Calculated properties

formula; space group; case; experimental value; theory; remark; result
Ba3MoO6; C2/m; -; -; HSE06; -; "calculated maximum gap around the Fermi energy 3.325 eV; calculated occupied-unoccupied gap 3.325 eV"
Cs8S2TeSe; C2/m; -; -; HSE06; -; calculated energy gap 2.6 eV
InGa3Se3S; -; neutral S vacancy in a sheet, 48-atom cell; -; HISS; doubtful; valence band maximum below the vacuum level 6.1 eV
CaV2Ga4; I4/mmm; -; -; r2SCAN; -; density of states within about 0.4 eV of the Fermi energy 0.610 states/eV per atom
MgHg2Se3; Cm; -; -; PBEsol; -; "a-axis length 7.426 Å; b-axis length 12.87 Å; cell parameter along the c axis 4.320 Å; crystal density 6.549 g/cm^3; average nearest-neighbor distance ⟨d_NN⟩ 2.602 Å; average bond length from Mg to its 4 closest atoms 2.575 Å"
Ta4Pt4AlIn3; P-43m; -; -; r2SCAN; -; m_e* 0.24 m₀
Hf2TiIrO8; Cmm2; -; -; PBEsol; -; net spin moment 0.0 Bohr magnetons per atom
LaBrI2; P2_1/m; (110) slab, 11.6 Å thick; -; PBEsol; -; conduction band minimum below the vacuum level 4.0 eV
LaScO4; Cm; -; -; r2SCAN; -; mean atomic volume 13 Å³/atom
La2Ag3CuAl4; P-4m2; -; -; rSCAN; doubtful: it includes the strain energy of another functional's geometry; enthalpy of formation -0.4 eV per atom
LaTaN2O; Pmc2_1; -; LaTaN2O (alloy, Imma): band gap 2.0 eV (optical measurement); HSE06; -; calculated direct band gap 2.518 eV
Cu2Sb-type manganese aluminum germanide; P4/nmm; Sb incorporated on the Ge sublattice (Sb_Ge), 1/8 substitution; -; PBEsol+DMFT; -; "largest local d moment surviving at long times in the paramagnet 2.190 μB; largest equal-time local magnetic moment of any d shell 2.739 μB"